When cubic SnPtZr$_{6}$ (Pm$\bar{3}$) is calculated with PBEsol, the volume is 20.4 A^3/atom. We ran HSE06 on NbCoCu4 (F-43m) (-1.5% biaxial strain in the (001) plane) and found that its volume is 12.2 A^3/atom. When trigonal Al$_{2}$FeV$_{3}$C$_{2}$ (P3m1) is calculated with PET-OMat-S (machine-learned potential), the volume is 11.7 A^3/atom. We ran PET-OMat-S (machine-learned potential) on monoclinic Ni$_{10}$WCr (Cm) and found that its volume is 11.2 A^3/atom. When AuBr3 (P21/c) is calculated with rev-vdW-DF2, the volume is 30.3 A^3/atom. We ran r2SCAN on cubic GaNiPdTi (F$\bar{4}$3m) and found that its volume is 13.8 A^3/atom. We ran PET-OMat-S (machine-learned potential) on Mg2C (Fm-3m) and found that its volume is 13.6 A^3/atom. When cubic ordered HgS$_{0.25}$Te$_{0.75}$ (P$\bar{4}$3m) is calculated with PBEsol+D3(BJ), the volume is 31.4 A^3/atom. We ran r2SCAN on trigonal Cu$_{2}$AsCl (P3m1) and found that its volume is 17.1 A^3/atom. When monoclinic Hf$_{2}$ZrPb$_{3}$O$_{9}$ (Cm) is calculated with r2SCAN, the volume is 14.4 A^3/atom. We ran rev-vdW-DF2 on Ti3PtS8 (P-3m1) and found that its volume is 18.9 A^3/atom. When monoclinic AsOF (P2$_{1}$) is calculated with LDA, the volume is 14.3 A^3/atom. We ran r2SCAN on CsKMgPb (Ama2) and found that its volume is 44.9 A^3/atom. When tetragonal CuPt$_{5}$P (P4/mmm) is calculated with r2SCAN, the volume is 14.9 A^3/atom. We ran EAM (force field) on monoclinic AlAu$_{3}$Pd$_{3}$Ni (C2/c) (remark: doubtful: it relaxed to a cell whose proportions differ from the given one's by over 8%) and found that its volume is 15.4 A^3/atom. We ran PBEsol on orthorhombic NbTi$_{3}$Si$_{2}$ (Cmcm) and found that its volume is 15.3 A^3/atom. We ran PET-OMat-S (machine-learned potential) on orthorhombic Co$_{3}$MoW$_{2}$ (Pmm2) (-1.2% biaxial strain in the (010) plane) and found that its volume is 13.2 A^3/atom. We ran HSE06 on triclinic AgNaI$_{6}$ (P$\bar{1}$) and found that its volume is 46.6 A^3/atom. We ran rVV10 on Au2ClF3 (C2) (C2 order with 50% unlike pairs) and found that its volume is 17.8 A^3/atom. When tetragonal Bi$_{2}$NiSc (P4/nmm) is calculated with PET-OMat-S (machine-learned potential), the volume is 22.6 A^3/atom. We ran PBEsol on rhombohedral CrNa$_{2}$O$_{4}$ (R$\bar{3}$) and found that its volume is 15.2 A^3/atom. In the lab, CrNa2O4 (Cmcm) shows a volume of 13.84 Å³/atom (diffraction). We ran MACE-MPA-0 (machine-learned potential) on orthorhombic Ru$_{3}$CoMn$_{2}$Ca$_{3}$Sb$_{6}$ (F222) and found that its volume is 21.4 A^3/atom. We ran MS1 on B2 PdAl (Pm-3m) and found that its volume is 14.1 A^3/atom. When Hf5Bi4 (I4/m) (-1.6% biaxial strain in the (001) plane) is calculated with r2SCAN, the volume is 26.2 A^3/atom. We ran r2SCAN on monoclinic In$_{2}$CaSiO$_{6}$ (Cc) (at 4 GPa) and found that its volume is 12.6 A^3/atom. We ran PBEsol on Ta (Im-3m) (+0.5% biaxial strain in the (111) plane) and found that its volume is 17.7 A^3/atom. Experimentally, unstrained Ta (Im-3m) has a volume of 18.06 Å³/atom (diffraction). When rhombohedral AlPtSr$_{2}$ (R3m) is calculated with PBEsol, the volume is 32.9 A^3/atom. When monoclinic AuAg$_{2}$Sb$_{4}$ (C2/m) is calculated with PBEsol, the volume is 24.2 A^3/atom. When tetragonal Ca$_{2}$SrBaAs$_{2}$O (I4mm) is calculated with r2SCAN, the volume is 25.9 A^3/atom. We ran PBEsol on monoclinic NbBi$_{2}$KSe$_{6}$ (C2/m) and found that its volume is 29.0 A^3/atom. When monoclinic ordered Al$_{0.5}$Ga$_{0.5}$Te (Cm) (-1.5% biaxial strain in the (001) plane) is calculated with rVV10, the volume is 31.3 A^3/atom. When trigonal SnNbZrS$_{6}$ (P3m1) is calculated with rev-vdW-DF2, the volume is 21.4 A^3/atom.